First-principles data

With rSCAN, we obtain for ScTe (P-6m2) a ρλ perpendicular to the c-axis of 11.79 10⁻¹⁶ Ω m² and a ρλ along the c-axis of 13.80 10⁻¹⁶ Ω m². With PBEsol, we obtain for BaCd2S3 (Immm) (remark: doubtful) a ⟨ε_∞⟩ of 7.985 and a long-wavelength refractive index n_∞ averaged over polarisation directions of 2.826. Calculations on K3Ag3Bi2 (R-3m) with LDA yield an enthalpy of formation of -0.3 eV atom⁻¹. With rVV10, we obtain for ZrVBr₆ (P3̄1m) (at a pressure of 1.5 GPa) a highest Gamma-point phonon wavenumber of the calculated cell of 266.6 cm⁻¹ and a largest local magnetic moment (spin contribution) of 2.355 Bohr magnetons. With HSE06, we obtain for ordered In₀.₇₅Al₀.₂₅P₀.₅As₀.₅ (P3m1) (-4.5% uniaxial deformation along [11̄00], cell otherwise fixed) a lowest optical-branch frequency at the BZ center (negative for an imaginary mode) of 36.63 cm⁻¹. Calculations on ZrRh2Li (P4/mmm) (+2.4% shear strain between [110] and [001]) with TPSS yield an electronic density of states near the Fermi level (within about 0.2 eV) of 0.457 states/eV per atom, a Fermi-surface average of v_F of 5.038 10⁵ m/s, an E(ε) − E(0) of 1.958 meV/atom and a τ_shear of 1.748 GPa. With PBEsol, we obtain for PtIr₃Ge₂Si₂ (Amm2) a lowest optical-branch frequency at the BZ center (negative for an imaginary mode) of 52.37 cm⁻¹. Calculations on ordered Sr₀.₅Ca₀.₅Sb₂ (P1̄) (biaxial ε_∥ = -1%, (001) plane) with PBEsol yield an atomic volume of 29 Å3/atom. Calculations on LaLuCu2O2Se2 (P4mm) (-0.8% uniaxial strain along [100]) with PBEsol yield a theoretical band gap of 1.1 eV. With PBEsol, we obtain for KPt₂Se₃ (R3̄m) an atomic volume of 25 Å3/atom. With LDA, we obtain for ZnRh2In (Fm-3m) an atomic volume of 14 Å3/atom. With HSE06, we obtain for FrRbAg₂Te₂ (P3̄m1) (at a pressure of 3 GPa) a theoretical band gap of 1.5 eV. With PBEsol, we obtain for SrCaAuGa (R3m) (keeping the SrCaRhGa lattice) an electrical resistivity at 300 K of 52 μΩ cm. With MS-PBEl, we obtain for Cs₂NaIrCl₆ (P3̄m1) an atomic volume of 33 Å3/atom. Calculations on SrGeNb₂O₈ (C2/m) (-3% equibiaxial strain in (001), other strain components zero) with HSE06 yield an avg. NN distance r_NN of 1.878 Å, a shortest bond length from Ge to its first coordination sphere of 1.839 Å and a distance from germanium to the furthest atom in its first coordination sphere of 1.885 Å. Calculations on Ni4ZnAl3 (P4/mmm) with PET-OMat-S (machine-learned potential) yield an enthalpy of formation of -0.6 eV atom⁻¹. With EV93, we obtain for MgCN₂ (R3̄m) (biaxial ε_∥ = +1%, (112̄0) plane) a theoretical minimum direct energy gap of 4.968 eV. Calculations on AlLa₂Y (P4/mmm) (keeping the MgLa₂Y lattice) with HSEsol (remark: without LO-TO splitting) yield an ω_max(Γ) of 155 cm⁻¹. Calculations on Pd₃Al (Pm3̄m) with MACE-MPA-0 (machine-learned potential) yield a lowest optical-branch frequency at the BZ center (negative for an imaginary mode) of 110.4 cm⁻¹. Calculations on ordered BeHg₀.₅Zn₀.₅Se₂ (P3m1) with r2SCAN yield an enthalpy of formation of -0.6 eV atom⁻¹. With HSE06, we obtain for Sr₃LaFe₄C₄ (I4mm) a theoretical band gap of 0.0 eV. As measured, unstrained Ga2O3 (C2/m) has a volume of 10.44 Å³/atom (273 K, diffraction). With MACE-MPA-0 (machine-learned potential), we obtain for Rh2O3(II)-type Ga₂O₃ (biaxial ε_∥ = +0.5%, (010) plane) an atomic volume of 10 Å3/atom. Calculations on V₅Pb (Cmmm) with PBEsol yield a Debye characteristic temperature from elastic data of 390.6 K. With LDA (VWN), we obtain for Ni₂P (Fm3̄m) an electronic density of states near the Fermi level (within about 0.2 eV) of 0.802 states/eV per atom and a Fermi-surface average of v_F of 4.580 10⁵ m/s. Calculations on ordered In₀.₂Ga₀.₆Al₀.₂P (R3m) with PBEsol yield an enthalpy of formation of -0.4 eV atom⁻¹. With PBEsol, we obtain for ordered MgS₀.₂₅Se₀.₅Te₀.₂₅ (R3m) a Debye characteristic temperature from elastic data of 236.7 K. With PET-OMAD-S (machine-learned potential), we obtain for Rb₂SrCd₂S₄ (C2/m) (biaxial ε_∥ = +2%, (001) plane) an atomic volume of 29 Å3/atom. Calculations on Fe₅Ga (C2/m) (under uniaxial strain of +1.6% in the [010] direction) with PET-OMat-S (machine-learned potential) (remark: without LO-TO splitting) yield an ω_max(Γ) of 308 cm⁻¹. Calculations on RhPdZnAl (P4mm) with rVV10 yield an atomic volume of 14 Å3/atom. With r2SCAN, we obtain for VIrPd (P63/mmc) (on the lattice of VIrCo) an electronic density of states near the Fermi level (within about 0.2 eV) of 0.882 states/eV per atom. Calculations on In₃Ga₂AlAs₆ (P4̄m2) with PBEsol (remark: without LO-TO splitting) yield an ω_max(Γ) of 354 cm⁻¹. Calculations on SrZn₂SnGe (I4mm) with HSE06 yield a lowest optical-branch frequency at the BZ center (negative for an imaginary mode) of -57.62 cm⁻¹.